DFT results

Within r2SCAN+D3(BJ), Hf3Se4Te2 in C2/m (-1.5% biaxial strain in the (100) plane) is found to have a unit-cell parameter a of 14.86 angstrom, a length of lattice vector b of 3.774 angstrom, a unit cell dimension c of 9.019 angstrom, a crystal density of 7.574 g cm⁻³, an average distance from each atom to its closest neighbor of 2.704 angstrom and a shortest center-to-vertex distance in the Se coordination polyhedron of 2.653 angstrom.
Cs2CaH2F2 in I4/mmm (at 2 GPa) was studied in r²SCAN, where its unit-cell parameter a equals 4.459 angstrom, its unit cell dimension c equals 14.85 angstrom, its crystal density equals 3.891 g cm⁻³, its average distance from each atom to its closest neighbor equals 2.451 angstrom, its shortest center-to-vertex distance in the Ca coordination polyhedron equals 2.230 angstrom and its distance from Ca to its farthest first-shell neighbor equals 2.261 angstrom.
In4PAsSb2 in P-4m2 was studied in r²SCAN, where its unit-cell parameter a equals 4.448 angstrom, its unit cell dimension c equals 12.55 angstrom, its crystal density equals 5.406 g cm⁻³ and its average distance from each atom to its closest neighbor equals 2.686 angstrom.
Within r²SCAN, Zn₂CdO₃ in Imm2 is found to have a unit-cell parameter a of 3.309 angstrom, a length of lattice vector b of 10.04 angstrom, a unit cell dimension c of 4.735 angstrom, a crystal density of 6.149 g cm⁻³ and an average distance from each atom to its closest neighbor of 2.003 angstrom.
Within r²SCAN, fluorite ThO₂ (-0.75% uniaxial strain along [111]) is found to have a unit-cell parameter a of 5.598 angstrom, a crystal density of 9.998 g cm⁻³, an average distance from each atom to its closest neighbor of 2.411 angstrom, a shortest center-to-vertex distance in the Th coordination polyhedron of 2.411 angstrom, a distance from Th to its farthest first-shell neighbor of 2.428 angstrom and a mean ε_trans of 0.252 %. Measurements on unstrained ThO2 (thorianite, cubic, Fm-3m) find a density of 9.86 g/cm³. Measurements on unstrained ThO2 (thorianite, fluorite type, Fm-3m) find a = 5.595 Å.
ZrTe₂ in R3̄m (+1% biaxial strain in the (0001) plane) was studied in r2SCAN+D3(BJ), where its unit-cell parameter a equals 4.025 angstrom, its unit cell dimension c equals 20.81 angstrom, its crystal density equals 5.911 g cm⁻³, its average distance from each atom to its closest neighbor equals 2.911 angstrom, its shortest center-to-vertex distance in the Zr coordination polyhedron equals 2.911 angstrom and its distance from Zr to its farthest first-shell neighbor equals 2.911 angstrom. In experiments on unstrained ZrTe2 (P-3m1), the density is 6.38 g/cm³.
Within r2SCAN+D3(BJ), Mo3S2SeTe3 in Cm (at 6 GPa) is found to have a unit-cell parameter a of 12.73 angstrom, a length of lattice vector b of 3.320 angstrom, a unit cell dimension c of 10.23 angstrom, a crystal density of 7.525 g cm⁻³ and an average distance from each atom to its closest neighbor of 2.493 angstrom.
KSbS₂ in C2/c (-0.75% uniaxial strain along [010]) was studied in r²SCAN, where its unit-cell parameter a equals 8.891 angstrom, its length of lattice vector b equals 9.132 angstrom, its unit cell dimension c equals 6.908 angstrom, its crystal density equals 3.142 g cm⁻³, its average distance from each atom to its closest neighbor equals 2.634 angstrom and its shortest center-to-vertex distance in the S coordination polyhedron equals 2.438 angstrom. Measurements on KSbS2 (C2/c) find a = 8.75, b = 8.98, c = 6.84 Å (on the paper's own axes). Measurements on unstrained KSbS2 (C2/c) find a density of 3.19 g/cm³ (direct density measurement).
zinc-blende ZnSe in F4̄3m was studied in r²SCAN, where its unit-cell parameter a equals 5.665 angstrom, its crystal density equals 5.272 g cm⁻³, its average distance from each atom to its closest neighbor equals 2.453 angstrom and its mean Se–neighbor distance (4 nearest neighbors) equals 2.453 angstrom. In experiments on it, a = 5.65 Å (zinc blende) and the density is 5.26 g/cm³ (cubic).
Within HSE06, CdCu₂SiSe₄ in Pmn2₁ (+2% uniaxial strain along [010]) is found to have a unit-cell parameter a of 7.979 angstrom, a length of lattice vector b of 7.002 angstrom, a unit cell dimension c of 6.574 angstrom, a crystal density of 5.276 g cm⁻³, an average distance from each atom to its closest neighbor of 2.374 angstrom and a shortest center-to-vertex distance in the Se coordination polyhedron of 2.295 angstrom.
CoZrGe in P4/nmm was studied in r²SCAN, where its unit-cell parameter a equals 3.814 angstrom, its unit cell dimension c equals 6.432 angstrom, its crystal density equals 7.910 g cm⁻³ and its average distance from each atom to its closest neighbor equals 2.525 angstrom.
ZnCoHf₄ in P4/mmm was studied in r²SCAN, where its unit-cell parameter a equals 3.188 angstrom, its unit cell dimension c equals 10.89 angstrom, its crystal density equals 12.58 g cm⁻³, its average distance from each atom to its closest neighbor equals 2.817 angstrom and its mean Co–neighbor distance (8 nearest neighbors) equals 2.740 angstrom.
Ag₂AsOF₅ in Imm2 was studied in r²SCAN, where its unit-cell parameter a equals 6.197 angstrom, its length of lattice vector b equals 7.874 angstrom, its unit cell dimension c equals 6.276 angstrom, its crystal density equals 4.356 g cm⁻³ and its average distance from each atom to its closest neighbor equals 1.854 angstrom.
Within r²SCAN, B3 BeS (at 4.5 GPa) is found to have a unit-cell parameter a of 4.800 angstrom, a crystal density of 2.467 g cm⁻³, an average distance from each atom to its closest neighbor of 2.078 angstrom, a shortest center-to-vertex distance in the S coordination polyhedron of 2.078 angstrom, a distance from S to its farthest first-shell neighbor of 2.078 angstrom and a volumetric change of -4.170 %. As measured, BeS (cubic, F-43m) at ambient pressure has a density of 2.36 g/cm³ (298 K). As measured, BeS (zincblende, F-43m) at ambient pressure has a = 4.85 Å (298 K).
Sc2Ag3 in I4/mmm was studied in r²SCAN, where its unit-cell parameter a equals 3.496 angstrom, its unit cell dimension c equals 15.66 angstrom, its crystal density equals 7.173 g cm⁻³, its average distance from each atom to its closest neighbor equals 2.908 angstrom, its shortest center-to-vertex distance in the Sc coordination polyhedron equals 2.896 angstrom and its distance from Sc to its farthest first-shell neighbor equals 3.496 angstrom.
Ti2SSeTe2 in P3m1 (-3.6% biaxial strain in the (0001) plane) was studied in r2SCAN+rVV10, where its unit-cell parameter a equals 3.486 angstrom, its unit cell dimension c equals 13.11 angstrom, its crystal density equals 5.561 g cm⁻³, its average distance from each atom to its closest neighbor equals 2.551 angstrom, its shortest center-to-vertex distance in the S coordination polyhedron equals 2.385 angstrom and its distance from S to its farthest first-shell neighbor equals 2.385 angstrom.
CdIn2SiN4 in I-42m (at 15 GPa) was studied in HSE06, where its unit-cell parameter a equals 4.808 angstrom, its unit cell dimension c equals 8.654 angstrom, its crystal density equals 7.075 g cm⁻³, its average distance from each atom to its closest neighbor equals 1.875 angstrom, its shortest center-to-vertex distance in the N coordination polyhedron equals 1.721 angstrom and its distance from N to its farthest first-shell neighbor equals 1.721 angstrom.
Within r²SCAN, AlGa₂As₃ in I4̄m2 is found to have a unit-cell parameter a of 4.014 angstrom, a unit cell dimension c of 16.98 angstrom, a crystal density of 4.749 g cm⁻³, an average distance from each atom to its closest neighbor of 2.454 angstrom, a shortest center-to-vertex distance in the As coordination polyhedron of 2.453 angstrom and a distance from As to its farthest first-shell neighbor of 2.459 angstrom.
Nb₃LiO₈ in Cm (at 2 GPa) was studied in r²SCAN, where its unit-cell parameter a equals 12.90 angstrom, its length of lattice vector b equals 3.824 angstrom, its unit cell dimension c equals 6.700 angstrom, its crystal density equals 4.367 g cm⁻³, its average distance from each atom to its closest neighbor equals 1.871 angstrom and its shortest center-to-vertex distance in the Li coordination polyhedron equals 1.856 angstrom.
cotunnite HfO₂ in Pnma (+2.4% biaxial strain in the (001) plane) was studied in r²SCAN, where its unit-cell parameter a equals 5.674 angstrom, its length of lattice vector b equals 3.396 angstrom, its unit cell dimension c equals 6.340 angstrom, its crystal density equals 11.45 g cm⁻³, its average distance from each atom to its closest neighbor equals 2.119 angstrom and its shortest center-to-vertex distance in the Hf coordination polyhedron equals 2.116 angstrom. Experiment gives unstrained HfO2 (phase not stated) a density of 10.108 g/cm³ (X-ray diffraction).
Within HSE06, Bi₂Sr₅O₂ in P4/mmm is found to have a unit-cell parameter a of 5.085 angstrom, a unit cell dimension c of 10.06 angstrom, a crystal density of 5.670 g cm⁻³, an average distance from each atom to its closest neighbor of 2.721 angstrom and a mean Sr–neighbor distance (2 nearest neighbors) of 2.541 angstrom.
Within r²SCAN, Ca2H3Cl in P-3m1 is found to have a unit-cell parameter a of 3.840 angstrom, a unit cell dimension c of 6.563 angstrom, a crystal density of 2.350 g cm⁻³, an average distance from each atom to its closest neighbor of 2.393 angstrom and a mean Cl–neighbor distance (14 nearest neighbors) of 3.106 angstrom.
Within PBEsol, AgNaS in Cmme is found to have a unit-cell parameter a of 6.536 angstrom, a length of lattice vector b of 7.450 angstrom, a unit cell dimension c of 5.796 angstrom, a crystal density of 3.835 g cm⁻³ and an average distance from each atom to its closest neighbor of 2.480 angstrom.
Ag3Ga in Pm-3m (-1.6% biaxial strain in the (111) plane) was studied in r²SCAN, where its unit-cell parameter a equals 4.055 angstrom, its crystal density equals 9.801 g cm⁻³, its average distance from each atom to its closest neighbor equals 2.836 angstrom, its shortest center-to-vertex distance in the Ga coordination polyhedron equals 2.836 angstrom, its distance from Ga to its farthest first-shell neighbor equals 2.899 angstrom and its lattice strain perpendicular to the (111) planes equals 1.679 %.